DFT results

Crystal  Symmetry  System  Theory  Remark  Result  lab value
In1 N3 Sc1 Y1  I4mm  biaxial ε∥ = +2%, (100) plane  GGA-PBEsol  -  E_strain 11.35 meV/atom; average in-plane stress (tensile positive) 6.872 GPa  -
C4 Pb1 Si4 Sn1  P3m1  biaxial ε∥ = +1.6%, (0001) plane  rev-vdW-DF2  -  volume per atom 15.4 A^3/atom  -
B6P  R-3m  -  revPBE  -  CBM effective mass 0.38 m0  -
S2 Se4 Sn3  C2/m  biaxial ε∥ = +1.5%, (100) plane  PBE+D3(BJ)  -  cell parameter a 13.40 Å; b-axis length 3.839 Å; unit-cell edge length c 8.993 Å; crystallographic density Dx 5.460 g/cm³; ⟨dNN⟩ 2.653 Å; min. Sn–1NN distance 2.597 Å  -
In2AsSb  C222  -  r²SCAN  -  computed bandgap 0.00 eV  InAs0.50Sb0.50 (alloy, zinc blende, F-43m): band gap 0.11 eV (film, 5 K, magneto-infrared transmission)
Ge1 O8 Si2 Zr1  C2/m  biaxial ε∥ = +2.4%, (001) plane  PET-OMAD-S (machine-learned potential)  -  volume per atom 9.6 A^3/atom  -
H4 K3 Na1  Pmmm  -  GGA-PBE  without LO-TO splitting  highest phonon wavenumber at q = 0 (without LO–TO splitting) 801 cm^-1  -
Al3 As4 In1  P-43m  -  r²SCAN  -  volume per atom 24.1 A^3/atom  -
wurtzite GaSb  P6_3mc  P = 3 GPa  GGA-PBEsol  -  volume per atom 27.1 A^3/atom  -
Al  -  -  PW91+SOC  -  density of electronic states g(E) within roughly 0.2 eV on either side of the Fermi level 0.392 states/eV per atom; mean carrier speed at the Fermi energy 14.96 10⁵ m/s; intraband plasma frequency ωp (isotropic average) 12.45 eV; direction-averaged ρλ 5.046 10⁻¹⁶ Ω m²  plasma energy 14.9 eV, product of resistivity and mean free path 7.6 10⁻¹⁶ Ω m² (single crystal, by Fuchs' model, residual resistivity against thickness)
Cr1 Mo1 N2  P-3m1  P = 2 GPa  GGA-PBE  doubtful  cell parameter a 2.789 Å; unit-cell edge length c 5.391 Å; crystallographic density Dx 8.048 g/cm³; ⟨dNN⟩ 2.069 Å; min. N–1NN distance 2.037 Å; distance from N to its farthest first-shell neighbor 2.165 Å  -
Ge2 Sb1 Sc1 Te5  P3m1  -  GLLB-SC  -  direction-averaged hole mass mh (harmonic mean) 0.123 m0  -